Computed values

compound	symmetry	case	observed	method	volume per atom [Å^3/atom]
Zr2TiPtSi4	Pm	-1% biaxial strain in the (100) plane	-	DFT (PBE)	16
Cs1 Mn1 P1	P4/nmm	spin-unpolarized	Cs1 Mn1 P1 (P4/nmm): volume 26.67 Å³/atom (diffraction)	DFT (PBE)	32
TiTaNbCo9	P4mm	-	-	PET-OMAD-S (machine-learned potential)	11
HfGa4	Im-3m	-	-	PET-OMat-S (machine-learned potential)	24
γ-molybdenum monocarbide	-	-0.5% uniaxial strain parallel to [0001]	-	DFT (PBE)	10
Au1 Ba2 S4 Sb1	Pmmm	under 1 GPa	-	DFT (PBEsol)	27
Mo1 Nb1 O8 V2	Cmmm	-	-	DFT (PBE)	11
Co1 Nb1 Ru5 Ta1	Immm	+3% uniaxial strain parallel to [100]	-	DFT (r2SCAN)	14
TaNi2	I4/mmm	at 5 GPa	TaNi2 (I4/mmm) at ambient pressure: volume 13.11 Å³/atom (diffraction)	DFT (PBEsol)	13
K4CdAs2	R-3m	-	volume 38.42 Å³/atom (diffraction)	DFT (PBE)	39
ordered Ta0.5Nb0.5C	P4/mmm	-0.75% uniaxial strain parallel to [110]	-	DFT (PBEsol)	11
C1 Hf1 Se1 Zr1	R3m	-	-	WC	16